First-principles data

DFT (PBEsol) predicts that Co2RuSn [Fm-3m] has a magnetic moment per atom of 1.01 μB per atom.
DFT (PBEsol) gives Y4NbV3Si4 [I-42m, #121] (fixed Sc4NbV3Si4 cell) (remark: doubtful: two programs disagree under PBEsol) a magnetic moment per atom of 0.12 μB per atom.
EV93 gives VRuAuZn [F-43m, #216] a magnetic moment per atom of 0.40 μB per atom.
DFT (PBEsol) gives PtNi [R-3m] (+1% biaxial strain in the (11-20) plane, other dimensions held) a magnetic moment per atom of 0.49 μB per atom. In the lab, unstrained Ni0.5Pt0.5 (alloy, Fm-3m) shows a saturation moment per atom of 0.22 μB (average moment per atom).